First-principles data

According to PBE+D3, a (10-10) film of Mg2ZnO3 (about 10 Å thick ({211} on the underlying cubic axes), with Ca for the outermost Mg) has an ionisation energy of 2.89 eV.

According to BLYP, the (11-20) facet of O3-type NaCrS2 (R-3m) (8.8 Å film) has an ionisation energy of 3.80 eV.

At the HSE06@PBE level, a film with its surfaces parallel to the (110) planes of BPC2 (about 11 Å thick ({112} on the underlying tetragonal axes), with In for the outermost B) shows an ionisation energy of 4.91 eV.

According to DFT (r2SCAN), the (010) facet of orthorhombic AgInS2 (12.3 Å film) has an ionisation energy of 6.05 eV.

According to BLYP+D3(BJ), the (010) facet of SiO2 (Cc) (4.4 Å film) has an ionisation energy of 8.07 eV. In experiments on SiO2 (amorphous), the ionisation energy is 9.4 eV.

According to vdW-DF-cx, the (111) facet of cubic Cs2SnBr6 (6.2 Å film) has an ionisation energy of 6.07 eV.

At the PBEsol+D3(BJ) level, the (010) surface of In3GaN4 (Cm) (3.4 Å film) shows an ionisation energy of 5.35 eV.

According to DFT (r2SCAN), the (010) facet of YScIn2N4 (Cm) (6.6 Å film) has an ionisation energy of 4.16 eV.

At the DFT-PBEsol level, the (001) facet of Ta2O5 (C2/m) (3.4 Å film) shows an ionisation energy of 4.96 eV.

At the AM05 level, the (100) facet of TiSnO4 (I-4m2) (3.9 Å film) shows an ionisation energy of 7.62 eV.

At the DFT (r2SCAN) level, the (001) facet of rock-salt SrS (Fm-3m) (17.7 Å film) shows an ionisation energy of 4.71 eV.

According to DFT (r2SCAN), the (11-20) surface of ferroelectric LiTaO3 (R3c) (5.2 Å film) has an ionisation energy of 6.59 eV.

At the HSE06@PBE level, the (001) facet of pyrite-type HAlO2 (7.1 Å film) shows an ionisation energy of 8.18 eV.

At the HSE06@PBE level, a 2D slab of Ge2SSe (P2_1/m) (3 layers) shows an ionisation energy of 4.91 eV. When Ge2SSe (alloy, Pnma) is measured, the ionisation energy is 5.6 eV (XPS).

According to HSE06@PBE, a sheet of SnPtS4 (P2/m) (2 layers) has an ionisation energy of 6.71 eV.

According to HSE06@PBE, a 2D slab of SnGeBi4Te8 (C2/m) (2 layers) has an ionisation energy of 5.03 eV.

At the DFT-PBEsol level, the (001) facet of rock-salt ScN (Fm-3m) (4.5 Å film) shows an ionisation energy of 3.36 eV.

At the DFT (LDA) level, a 2D slab of Zr2Se3S (Cm) (1 layer) shows an ionisation energy of 5.78 eV.

According to DFT-PBEsol, the (0001) facet of ilmenite ZnSnO3 (18.7 Å film) has an ionisation energy of 6.94 eV.

According to RPBE, a 2D slab of rhombohedral CrCl3 (2 layers) has an ionisation energy of 6.56 eV.

According to DFT-PBEsol, the (100) facet of LiSiNO (Pca2_1) (5.2 Å film) has an ionisation energy of 5.89 eV.

According to DFT-PBEsol, the (11-20) facet of MgZn4S4Se (R3m) (5.8 Å film) has an ionisation energy of 5.90 eV.

At the vdW-DF-C09 level, the (010) facet of Bi4PO4Cl (C2/m) (7.7 Å film) shows an ionisation energy of 4.47 eV.

At the PBE+D3(BJ) level, a sheet of Mo2S3Se (P2/m) (1 layer) (remark: doubtful) shows an ionisation energy of 5.50 eV.

At the HSE06@PBE level, the (100) facet of beta-Ga2O3 (17.9 Å film) shows an ionisation energy of 8.39 eV.

At the DFT (LDA) level, a 2D slab of WS3 (P4/ncc) (1 layer) shows an ionisation energy of 6.01 eV.

According to DFT-PBEsol, the (11-20) facet of NbSi3C4 (R3m) (6.3 Å film) has an ionisation energy of 4.58 eV.

At the PBE+D3(BJ) level, a 2D slab of W2Se3S (Cm) (1 layer) shows an ionisation energy of 5.18 eV.

According to DFT (LDA), the (110) facet of CdO (F-43m) (14.2 Å film) has an ionisation energy of 6.06 eV.

According to DFT (LDA), the (110) facet of anatase-type ZrO2 (7.0 Å film) has an ionisation energy of 6.13 eV.

According to PBE+D4, a film with its surfaces parallel to the (110) planes of InP (about 10 Å thick) has an ionisation energy of 5.13 eV.

According to DFT-PBE, the (10-10) facet of KBiS2 (R-3m) (7.2 Å film) has an ionisation energy of 4.36 eV.